Simulation summary

compound & space group & system & theory & atomic volume [Å^3/atom] & lab value \\
\hline
Cd3AsCl3 & Pm, no. 6 & - & hybrid DFT (HSE06) & 33.0 & Cd3AsCl3 (Pnma): volume 26.93 Å³/atom (diffraction) \\
TiCrIrZn & F-43m & -1% uniaxial strain along [001] & DFT (PBEsol) & 13.7 & - \\
Pd2CoSn4 & C2/m & -1.5% biaxial strain in the (001) plane & DFT (PBEsol) & 19.1 & - \\
FeSbTe & P21/c, no. 14 & uniaxial strain ∥ [100]: +0.75% & PET-OMAD-S (machine-learned potential) & 20.0 & - \\